Computed values

According to r2SCAN+D3(BJ), an In-on-Pb substitution in BaPb$_2$C$_2$O$_6$F$_2$ [R$\bar{3}$m, #166] (substitution level 1/8) has a total magnetization of the cell of 1 μ_B.
Experimentally, undoped InSe (P63/mmc) has a band gap of 1.28 eV. According to HSE06+D3(BJ), a Cd-on-In substitution in β-InSe [P6$_3$/mmc, #194] (substitution level 1/16) has a calculated maximum gap around the Fermi energy of 0.820 eV and a calculated occupied-unoccupied gap of 0.000 eV.
According to EV93, the (101) surface of MnPt4Ni5 [P4/m] (9.2 Å film) has a net magnetic moment μ of 0.90 μB/atom.
At the DFT (r2SCAN) level, a neutral missing Y atom (next to 7 Ag and 1 Ga) in Y$_4$Ag$_3$Ga [R$\bar{3}$m, #166] (32-atom host supercell) shows an average outward displacement of the defect's nearest neighbors of 0.129 Å and a largest displacement of a host atom of 0.297 Å.
At the HISS level, SrNi$_2$Si$_2$ [I4/mmm, #139] shows a N(E) within ~0.4 eV of E$_F$ of 0.420 states/eV per atom.
At the SCAN level, a Te-on-As substitution (site 3 of 4) in Ga$_6$PAs$_4$Sb [Pmm2, #25] (substitution level 1/8) (remark: doubtful: it includes the strain energy of another functional's geometry) shows a ΔE$_{sub}$ of 1.09 eV.
At the GAM level, an In-on-Pd substitution (site 1 of 3) in Co$_4$Pd$_3$Ni$_3$ [P3m1, #156] (16.7% In-doped) shows a N(E) within ~0.4 eV of E$_F$ of 1.123 states/eV per atom, a spin polarization ratio near the Fermi energy of -72.05 %, a total magnetization of the cell of 20.21 μ_B and a max. atomic spin moment m$_s$ of 2.013 μ_B.
At the PBEsol+D3 level, BaMgBiF [P4/nmm, #129] shows a hole effective mass m$_h$* harmonically averaged over directions of 0.311 m_e.
According to DFT (r2SCAN), Ti3NbC2N2 [R3m] has a N(E) within ~0.2 eV of E$_F$ of 0.359 states/eV per atom.
According to MS1, a La-on-Sc substitution in ScTaAl$_4$ [F$\bar{4}$3m, #216] (substitution level 1/4) (remark: doubtful: it includes the strain energy of another functional's geometry) has a ΔE$_{sub}$ of 1.09 eV.
At the DFT (PBEsol) level, HfTaNb [I4mm, #107] shows a bulk elastic modulus of 150 GPa.
At the AM05 level, Hf3Zr3GaBi2 [P-62m] shows a N(E) within ~0.4 eV of E$_F$ of 0.425 states/eV per atom.
At the MS-PBEl level, a CdBiS$_2$Cl(110) slab [C2/m, #12] (thickness t = 11.3 Å) (remark: doubtful: it includes the strain energy of another functional's geometry) shows an E$_{surf}$ of 0.19 J/m2.
According to DFT (PBEsol), Mg4PdPtH8 [Cmmm] (remark: doubtful: it relaxed to a cell whose proportions differ from the given one's by over 8%) has a formation energy from the elements of -0.29 eV per atom.
At the hybrid DFT (HSE06) level, a neutral missing Sr atom in Sr$_2$Ir$_5$Ge$_4$ [Fmmm, #69] (33-atom host supercell) shows a N(E) within ~0.4 eV of E$_F$ of 0.261 states/eV per atom.
At the vdW-DF2 level, a neutral missing Y atom (site 2 of 3) in Y$_6$ScGaN$_8$ [R$\bar{3}$m, #166] (48-atom supercell, elemental reference states) (remark: doubtful: it includes the strain energy of another functional's geometry) shows an E$_{form}$ of 7.91 eV.
At the r2SCAN+D3(BJ)-ATM level, Sc$_3$Ir$_2$Sn [P4/mmm, #123] shows a calculated E$_{gap}$ of 0.00 eV.
At the PBEsol+DMFT level, AgRh3NiPt4 [Fmm2] shows a largest persistent d-electron local moment in the paramagnet of 0.418 μ_B, a largest equal-time local magnetic moment of any d shell of 1.303 μ_B and a quasi-particle mass in units of the bare band mass of 1.341.
At the r2SCAN-L level, a Mo-on-W substitution (next to 8 W) in V$_3$W$_5$ [Im$\bar{3}$m, #229] (substitution level 1/20) shows a N(E) within ~0.4 eV of E$_F$ of 0.664 states/eV per atom.
At the DFT (PBEsol) level, a Mn$_3$Fe$_5$(11$\bar{2}$0) slab [R$\bar{3}$m, #166] (thickness t = 6.1 Å) (remark: doubtful) shows a N(E) within ~0.2 eV of E$_F$ of 1.363 states/eV per atom, a spin polarization ratio near the Fermi energy of 9.42 % and a max. atomic spin moment m$_s$ of 2.739 μ_B.
According to r2SCAN+rVV10, a neutral missing Co atom in TiCo$_2$B$_4$ [Immm, #71] (35-atom supercell, elemental reference states) has an E$_{form}$ of 2.40 eV.
At the MACE-MPA-0 (machine-learned potential) level, a Pd-on-Mo substitution in Mo$_2$Ga$_2$C [P6$_3$/mmc, #194] (substitution level 1/16) shows a ΔE$_{sub}$ of 0.75 eV.
At the DFT (PBEsol) level, a neutral Fe-on-Nb antisite in Nb2V3Fe [P63/mmc] (36-atom cell, from the pure elements) shows an E$_{form}$ of 1.25 eV.
Measurements on undoped Mg2Si (antifluorite, Fm-3m) find a band gap of 0.77 eV (0 K, indirect). According to HSE03, a Co-on-Mg substitution in Mg$_2$Si [Fm$\bar{3}$m, #225] (substitution level 1/16) has a calculated maximum gap around the Fermi energy of 0.304 eV and a calculated occupied-unoccupied gap of 0.304 eV.
According to DFT (PBEsol), neutral Xe at an interstitial site in HfWO$_5$ [C2/m, #12] (28-atom supercell, elemental reference states) has an E$_{form}$ of 2.94 eV.
At the r2SCAN+SOC level, a Hf-on-Ta substitution (13-fold site) in Ta$_3$Mn [P4/mmm, #123] (substitution level 1/24) shows a N(E) within ~0.4 eV of E$_F$ of 0.699 states/eV per atom.
At the DFT (r2SCAN) level, ScNiAl [P$\bar{6}$2m, #189] shows an atomic volume of 15.7 Å^3/atom.
According to DFT (LDA), a two-dimensional (2D) nanosheet of InGaSeTe [P6$_3$mc, #186] (1 ML) (remark: doubtful) has a valence band maximum below the vacuum level of 6.01 eV.
According to rSCAN, TiCuAgF$_8$ [P3m1, #156] has a N(E) within ~0.4 eV of E$_F$ of 0.153 states/eV per atom, a spin polarization ratio near the Fermi energy of -61.78 % and a max. atomic spin moment m$_s$ of 0.823 μ_B.
At the HISS level, Bi substituting for Te in CuGa2Te4 [P-42m] (1 in 16) shows a N(E) within ~0.4 eV of E$_F$ of 0.313 states/eV per atom.
According to MACE-MPA-0 (machine-learned potential), PdNiCuIn$_2$ [P3m1, #156] has a C$_{44}$ of 28.83 GPa, a polycrystalline Poisson's ratio ν (Hill average) of 0.338, a longitudinal sound velocity v$_l$ (polycrystalline) of 4.046 km s⁻¹, a S-wave velocity of the polycrystalline material of 2.000 km s⁻¹ and a Debye characteristic temperature from elastic data of 257.4 K.
According to optB86b-vdW, V$_2$GaC MAX phase has a N(E) within ~0.4 eV of E$_F$ of 0.588 states/eV per atom.